DFT results

Within HSE06+D3, SrO$_4$Cl$_2$ (Ccce) (remark: without LO-TO splitting) is found to have a highest optical phonon frequency at Γ of 889 cm^-1.

Experimentally, unstrained La2O3 (P-3m1) has a highest zone-centre phonon of 408 cm⁻¹ (single crystal, Raman spectroscopy). hexagonal lanthanum(III) oxide (P$\bar{3}$m1) (strained +3.6% in shear between [0001] and [11$\bar{2}$0]) was studied in PBEsol (remark: without LO-TO splitting), where its highest optical phonon frequency at Γ equals 441 cm^-1.

CuSc4AlTe8 (P-42m) was studied in mTASK, where its theoretical smallest valence-to-conduction band gap at the same k-point equals 1.833 eV.

Sr$_2$RuGaO$_6$ (Fm$\bar{3}$m) was studied in SevenNet-0 (machine-learned potential) (remark: not the ground state), where its formation energy from the elements equals -2.00 eV per atom.

Within HSE06, AgGa2Zn5 (I4/mmm) (remark: doubtful) is found to have a mean density of states in a window of roughly ±0.2 eV centred on E$_F$ of 0.253 states/eV per atom.

Within r2SCAN, LiAgPb$_2$I$_6$ (R3) (pressurized to 2 GPa) is found to have a static relative permittivity of 16.0.

Rb$_2$Zn$_2$PAs (P$\bar{6}$m2) (lattice parameters set to K$_2$Zn$_2$PAs values) was studied in r2SCAN, where its theoretical band-gap energy equals 1.16 eV.

paramontroseite vanadium(IV) oxide (under biaxial strain of +2% in the (001) plane, other dimensions fixed) was studied in PBEsol, where its lowest optical phonon frequency at Γ (imaginary shown as negative) equals -28.63 cm^-1.

KNaAsH (P3m1) was studied in r2SCAN+D3(BJ)-ATM, where its orientationally averaged effective hole mass (harmonic average) equals 0.923 m0.

Experimentally, In (I4/mmm) has a bulk modulus of 39.1 GPa (piston-cylinder compression). body-centered tetragonal indium metal was studied in PBEsol, where its bulk elastic modulus equals 45 GPa.

Within r2SCAN, AuAgSn$_4$ (P2/m) is found to have a lowest optical phonon frequency at Γ (imaginary shown as negative) of 27.75 cm^-1.

Within r2SCAN, InGaAl4Sb6 (P3m1) is found to have a lowest optical phonon frequency at Γ (imaginary shown as negative) of 28.45 cm^-1, an average lattice thermal conductivity at 300 K of 18.88 W/m-K, a lattice thermal conductivity perpendicular to the c axis at 300 K of 22.90 W/m-K and a lattice thermal conductivity (κ$_{xx}$ + κ$_{yy}$ + κ$_{zz}$)/3 at 300 K with one isotope per element of 19.24 W/m-K.

Zr$_2$AuB$_2$ (Cmmm) was studied in r2SCAN+SOC, where its mean density of states in a window of roughly ±0.2 eV centred on E$_F$ equals 0.469 states/eV per atom.

ordered MoSi$_{0.5}$Ge$_{1.5}$ (C2) was studied in PBEsol, where its polycrystalline longitudinal sound velocity equals 6.027 km s⁻¹, its isotropic aggregate V$_S$ equals 3.288 km s⁻¹ and its θ$_D$ from elastic constants equals 448.0 K.

AgMgAsS$_4$ (I$\bar{4}$) was studied in PBEsol, where its elastic stiffness constant C$_{13}$ equals 25.66 GPa, its elastic stiffness constant C$_{33}$ equals 39.69 GPa, its elastic stiffness constant C$_{44}$ equals 20.28 GPa, its ν$_H$ equals 0.284, its polycrystalline longitudinal sound velocity equals 3.991 km s⁻¹ and its isotropic aggregate V$_S$ equals 2.191 km s⁻¹.

CaBi$_2$O$_6$ (P$\bar{3}$1m) (biaxially strained by -1% in the (0001) plane) was studied in HSE06, where its ε$_⊥$ (normal to the (0001) plane) equals 1.113 %.